Simulation summary

Within SevenNet-l3i5 (machine-learned potential), orthorhombic Nb2O5 in Cmmm, no. 65 is found to have a volume per atom of 14.4 Å³/atom. When Nb2O5 (C2/c) is measured, the volume is 11.91 Å³/atom (diffraction).
hexagonal Bi3Sr5 in P6_3/mcm, no. 193 was studied in PBEsol, where its volume per atom equals 37.3 Å³/atom.
Within vdW-DF-C09, Heusler InAu2Y in Fm-3m, no. 225 is found to have a volume per atom of 20.5 Å³/atom. As measured, it has a volume of 20.58 Å³/atom (diffraction).
tetragonal CoS in P4/nmm, no. 129 was studied in LDA, where its volume per atom equals 14.6 Å³/atom. As measured, CoS (P63/mmc) has a volume of 12.66 Å³/atom (diffraction).
Mn2NCl in P3m1 was studied in PBEsol, where its volume per atom equals 12.5 Å³/atom.
monoclinic ordered NbAs0.25P0.75 in Cm, no. 8 was studied in PBE, where its volume per atom equals 16.4 Å³/atom.
ilmenite-type MgGeO3 in R-3, no. 148 (at 6 GPa) was studied in PBEsol, where its volume per atom equals 9.5 Å³/atom. Experimentally, MgGeO3 (R-3) at ambient pressure has a volume of 9.67 Å³/atom (diffraction).
Within PBE, cubic VBaO3 is found to have a volume per atom of 12.6 Å³/atom.
monoclinic Ni2RuCoGe4 in Pm, no. 6 was studied in PET-OMat-S (machine-learned potential), where its volume per atom equals 13.9 Å³/atom.
Within LDA, ScTaP2Cl2 in P-6m2 is found to have a volume per atom of 17.9 Å³/atom.
Within MACE-MPA-0 (machine-learned potential), monoclinic ZnNa2SiO4 in Pc, no. 7 (under biaxial strain of +1.2% in the (001) plane) is found to have a volume per atom of 13.3 Å³/atom. Experiment gives unstrained ZnNa2SiO4 (Pc) a volume of 12.51 Å³/atom (diffraction).
monoclinic VTi2CrC4 in C2/m, no. 12 (under biaxial strain of -1.6% in the (100) plane) was studied in GFN1-xTB (tight binding), where its volume per atom equals 8.5 Å³/atom.
Within PBE, tetragonal ordered Ga0.5Al0.5P in P-4m2, no. 115 (uniaxial strain ∥ [100]: -0.8%) is found to have a volume per atom of 20.8 Å³/atom.
Within r²SCAN, monoclinic VTa4C5 in C2/m, no. 12 (at 6 GPa) is found to have a volume per atom of 10.6 Å³/atom.
Within PBE, γ-CuTi (uniaxial strain ∥ [001]: -1%) is found to have a volume per atom of 14.4 Å³/atom. Experiment gives unstrained CuTi (P4/nmm) a volume of 14.22 Å³/atom (diffraction).
tetragonal Hf2LaNaO6 in P4/mmm, no. 123 was studied in PBE+U, where its volume per atom equals 13.8 Å³/atom.
cubic Ti2C in Fd-3m, no. 227 was studied in PET-OMat-S (machine-learned potential), where its volume per atom equals 13.4 Å³/atom.
tetragonal Ru2TaTi in P4/mmm, no. 123 (uniaxial strain ∥ [001]: +1%) was studied in PET-OMat-S (machine-learned potential), where its volume per atom equals 15.3 Å³/atom.
Within PBEsol, LiZnNbO4 in P4122 (+1.6% uniaxial strain along [001]) is found to have a volume per atom of 11.0 Å³/atom. When unstrained LiZnNbO4 (P4322) is measured, the volume is 11.09 Å³/atom (diffraction).
L10 PtZn was studied in LDA, where its volume per atom equals 13.5 Å³/atom. In experiments on it, the volume is 14.40 Å³/atom (diffraction).
Within GFN1-xTB (tight binding), trigonal In3P2As in P3m1, no. 156 is found to have a volume per atom of 27.0 Å³/atom.
Within PBE+D3(BJ), monoclinic InCuI3Br in Cm, no. 8 is found to have a volume per atom of 31.7 Å³/atom.
tetragonal SnTaBa2O6 in P4/mmm, no. 123 was studied in PBEsol, where its volume per atom equals 14.5 Å³/atom.
alpha-Ti3Au in Pm-3m was studied in EAM (force field), where its volume per atom equals 18.1 Å³/atom. When it is measured, the volume is 17.83 Å³/atom (diffraction).